formula; space group; functional; volume [A^3/atom]; experiment
orthorhombic NbO2 (niobium dioxide); Pbca; MACE-MPA-0 (machine-learned potential); 11; NbO2 (I41/a): volume 11.71 Å³/atom (diffraction)